First-principles data

HSE06@PBE predicts that CdSrF4 (R-3m, rhombohedral) has a computed lowest direct bandgap of 6.682 eV.
HSE06@PBE gives the (001) face of α-cristobalite SiO2 (5.3-Å-thick slab) a computed lowest direct bandgap of 5.242 eV. Measurements on bulk SiO2 (P42/mnm) find an optical gap of 8.75 eV (single crystal, 290 K, optical absorption threshold).